According to r2SCAN+rVV10, TlF3 (No. 167) has a volume of 15.1 Å³/atom. When TlF3 (Pnma) is measured, the volume is 12.25 Å³/atom (diffraction).
According to DFT-r2SCAN, InHf2NbO8 (P1) has a formation energy of -3.12 eV/atom.
At the DFT-PBE level, HfWOs (No. 65) shows a volume of 16.9 Å³/atom.
According to r2SCAN+U, CdNiF5 (No. 15) has a largest atomic moment of 0.93 μB, a magnetisation of 0.00 T and a lead of parallel spins over the best other order of -34 meV per magnetic atom.